Q: What does HSE06 give for ordered RhBiSe₀.₇₅S₀.₂₅ (R3)?
A: The density is 10.27 g/cm³, the mean nearest-neighbour distance is 2.558 angstrom, the a is 8.827 angstrom, the lattice parameter c is 10.90 angstrom, the mean Se–neighbor distance (4 nearest neighbors) is 2.579 angstrom and the mean S–neighbor distance (4 nearest neighbors) is 2.528 angstrom.

Q: What does WC give for La2InAl (Fm-3m) (remark: doubtful: it includes the strain energy of another functional's geometry)?
A: The heat of formation is -0.41 eV atom⁻¹.

Task: estimate the PET-OMat-S+D3(BJ) (machine-learned potential) result for In₅AlAs₃Bi₃ (P3m1) (-3% uniaxial strain along [11-20]) (remark: without LO-TO splitting).
Answer: highest Γ-point phonon frequency 340 cm^-1

Task: estimate the HSE06 result for Al2In2N2PAs (Pmm2) (+2% biaxial strain in the (100) plane) (remark: without LO-TO splitting).
Answer: highest Γ-point phonon frequency 524 cm^-1

Task: estimate the HSE06+BSE result for SrSc₂O₄ (Ama2).
Answer: refractive index at λ = 589 nm from the Bethe–Salpeter equation 1.952

Task: estimate the r2SCAN result for ZrTiV2N4 (Pmmm).
Answer: heat of formation -1.47 eV atom⁻¹

Q: What does PBEsol give for MnSbO₂I (P2₁/m) (on the lattice of CdSbO2I)?
A: The net magnetic moment μ is 1.00 μB per atom.

Q: What does HSE06 give for BaAgBSe₃ (C2/m) (at 6 GPa)?
A: The calculated band gap is 1.52 eV.

Q: What does r2SCAN give for CaZnGa₂Si (Imm2)?
A: The heat of formation is -0.35 eV atom⁻¹.

When unstrained TaNi3 (I4/mmm) is measured, the volume is 12.26 Å³/atom (diffraction).
Q: What does PET-OMat-S (machine-learned potential) give for D022 TaNi₃ (I4/mmm) (+1.2% biaxial strain in the (100) plane)?
A: The atomic volume is 12.4 Å^3/atom.

Q: What does HSE06 give for BeZnS₂ (Cm)?
A: The calculated band gap is 4.10 eV.

Task: estimate the SCAN result for V₂Os (P-3m1).
Answer: DOS near E_F (about ±0.2 eV) 0.492 states/eV per atom

Task: estimate the r2SCAN result for MoMnFeAl (P4mm).
Answer: DOS near E_F (about ±0.2 eV) 0.400 states/eV per atom and Fermi-surface average of v_F 2.677 10⁵ m/s

Task: estimate the r2SCAN result for CaLaYZn (I4/mmm).
Answer: atomic volume 32.1 Å^3/atom

Q: What does PET-MAD-S 1.6 (machine-learned potential) give for Ca₄SbTe₂Cl (I4/mmm)?
A: The heat of formation is -1.85 eV atom⁻¹.

Task: estimate the PBEsol result for Ga₃AlBi₃As (Pm).
Answer: lowest optical phonon frequency at Γ (imaginary shown as negative) 24.73 cm^-1

Q: What does PET-MAD-S 1.6 (machine-learned potential) give for rock-salt ScS (Fm-3m) (-2.25% uniaxial strain along [001], other dimensions held)?
A: The lowest optical phonon frequency at Γ (imaginary shown as negative) is 321.5 cm^-1.

Task: estimate the GFN1-xTB (tight binding) result for CSi₃ (Pmmn).
Answer: atomic volume 16.1 Å^3/atom

Task: estimate the revTPSS result for ScZrRuIr (F-43m) (remark: doubtful).
Answer: Fermi-surface average of v_F 3.607 10⁵ m/s

Task: estimate the LDA result for CsRb₂Cl₃ (P-3m1) (remark: doubtful: it includes the strain energy of another functional's geometry).
Answer: heat of formation -2.10 eV atom⁻¹

Q: What does PBEsol give for V₄TiC₄ (I4/m) (remark: without LO-TO splitting)?
A: The highest Γ-point phonon frequency is 757 cm^-1.

Task: estimate the N12 result for CaScZn4 (F-43m).
Answer: heat of formation -0.23 eV atom⁻¹

Q: What does PBEsol give for AlSH (P-6m2)?
A: The heat of formation is -0.24 eV atom⁻¹.

Measurements on SnO2 (P42/mnm) find a band gap of 3.7 eV (n-type).
Task: estimate the SCAN+rVV10 result for SnO2 (Pnma).
Answer: calculated minimum vertical band gap 1.823 eV